[PET-OMat-S (machine-learned potential)] Y10PN (P2/m), +3% biaxial strain in the (001) plane, other dimensions held: lowest zone-center optical phonon frequency (negative if imaginary) = 35.28 cm-1
[PET-MAD-S 1.6 (machine-learned potential)] ordered ZnSe0.5S0.25Te0.25 (No. 8): Hill shear modulus = 28.19 GPa, VRH Young's modulus = 72.97 GPa, highest phonon frequency at q = 0 for the cell used in the calculation = 284.4 cm-1, formation energy referenced to the Cm phases of Zn4S3Te and Zn4Se3Te = 5.513 meV per atom, Poisson's ratio ν_H in the Hill approximation = 0.294, longitudinal wave velocity of the polycrystalline aggregate = 4.334 km s⁻¹
[HSE06] SrLaAu2Sb2 (No. 164) (remark: doubtful: it includes the strain energy of another functional's geometry): E_f = -1.01 eV/atom
[BEEF-vdW] Lu4SnC2Sb (P-6m2): E_f = -0.64 eV/atom
[PBEsol] ordered PbGe0.5Si3.5 (No. 160) (remark: doubtful; metallic, and in good metals electrons carry most of the heat; the lattice part leaves out scattering by electrons, so may be too high): c-axis component of the lattice thermal conductivity tensor at room temperature = 6.266 W/m·K
[r²SCAN] PdNiGe (No. 129), +1.5% axial strain in the [110] direction: density of electronic states g(E) within roughly 0.2 eV on either side of the Fermi level = 0.165 states/eV per atom, E(ε) − E(0) = 1.823 meV per atom, longitudinal stress in uniaxial tension (+) or compression (−) = 2.818 GPa
[revTPSS] ordered Sc0.25In0.25Al0.5N (No. 160), +1% isotropic strain within the (0001) plane: computed smallest valence-to-conduction band gap at the same k-point = 2.525 eV
[PET-OMat-S (machine-learned potential)] Sr2HfO4 (Pbam), -3% biaxial strain in the (001) plane: mean atomic volume = 14.5 Å^3/atom
[vdW-DF-cx] YIr4In (No. 216), lattice parameters set to YNi4In values: density of electronic states g(E) within roughly 0.2 eV on either side of the Fermi level = 0.743 states/eV per atom
[MACE-MPA-0 (machine-learned potential)] V5RhGa2 (P-4m2): E_f = -0.29 eV/atom
[PET-MAD-S 1.6 (machine-learned potential)] ordered Cd0.5Hg0.5Se0.75Te0.25 (No. 6): B_0 = 44 GPa
[HSE06] PdAl2 (No. 225), +3.6% biaxial strain in (001), no Poisson relaxation (remark: without LO-TO splitting): highest phonon wavenumber at q = 0 (without LO–TO splitting) = 262 cm-1
[MACE-MPA-0 (machine-learned potential)] Al5P2As3 (I-4m2): E_f = -0.54 eV/atom
[r²SCAN] Mo6IrCu (No. 123): density of electronic states g(E) within roughly 0.2 eV on either side of the Fermi level = 0.728 states/eV per atom
[MACE-MPA-0+D3(BJ) (machine-learned potential)] InCl2I (C2/m) (remark: without LO-TO splitting): highest phonon wavenumber at q = 0 (without LO–TO splitting) = 347 cm-1
[HSE12s] Sc3In (No. 194), lattice parameters set to Ti3In values: lowest zone-center optical phonon frequency (negative if imaginary) = 28.45 cm-1
[PBEsol] TiNbCAs (P63mc) (remark: without LO-TO splitting): highest phonon wavenumber at q = 0 (without LO–TO splitting) = 609 cm-1
[PBEsol+D3(BJ)] NaBeAs (P4/nmm): E_f = -0.40 eV/atom
[r2SCAN+SOC] HfTa2V3C3 (No. 156): density of electronic states g(E) within roughly 0.2 eV on either side of the Fermi level = 0.513 states/eV per atom
[rev-vdW-DF2] Ni6GeAs (No. 123): E_f = -0.23 eV/atom
[PBEsol] Ca2SbI (No. 166): electron effective mass m* = 0.37 m_0
[PET-OMAD-S (machine-learned potential)] Pt3Au2 (P-3m1), +3% biaxial strain in the (11-20) plane: lowest zone-center optical phonon frequency (negative if imaginary) = 12.57 cm-1
[HLE17] ordered In0.5Ga0.5Te0.25Se0.25S0.5 (No. 8): harmonic mean of the directional hole effective masses = 0.408 m_0
[LDA] Ru2CuAl3 (No. 65) (remark: without LO-TO splitting): highest phonon wavenumber at q = 0 (without LO–TO splitting) = 406 cm-1
[PBEsol] Ir2CuAl (No. 123): density of electronic states g(E) within roughly 0.2 eV on either side of the Fermi level = 0.938 states/eV per atom, ⟨v_F⟩ = 3.082 10⁵ m/s, Hill shear modulus = 107.3 GPa, VRH Young's modulus = 282.6 GPa, elastic constant C11 = 439.1 GPa, elastic constant C12 = 120.7 GPa
[r2SCAN+D3(BJ)] TiPtS2Se2 (No. 156), -2% axial strain in the [1-100] direction: unit-cell parameter a = 3.508 Å, unit cell dimension c = 11.38 Å, density ρ = 6.290 g/cm³, average nearest-neighbour interatomic distance = 2.434 Å, shortest bond length from Se to its first coordination sphere = 2.464 Å, longest Se bond length in the first coordination shell = 2.580 Å
[PBEsol] Ca3Hf2ZrN6 (C2/m) (remark: doubtful): electron effective mass m* = 0.24 m_0
[r2SCAN+D3(BJ)] 3R-MoSSe (No. 160), -1.5% isotropic strain within the (0001) plane: lattice strain perpendicular to the (0001) planes = 0.873 %
[HSE06] zinc-blende boron arsenide, +1.5% axial strain in the [001] direction: mean atomic volume = 13.7 Å^3/atom [experiment: unstrained BAs (F-43m): volume = 13.63 Å³/atom (diffraction)]
[SG4] Y3Pd2Zn (P4/mmm): mean atomic volume = 21.1 Å^3/atom
[rev-vdW-DF2] HfSn2S3Se3 (No. 156): harmonic mean of the directional hole effective masses = 0.319 m_0
[HSE06] PtRhB2 (No. 119): density of electronic states g(E) within roughly 0.2 eV on either side of the Fermi level = 0.320 states/eV per atom, ⟨v_F⟩ = 6.854 10⁵ m/s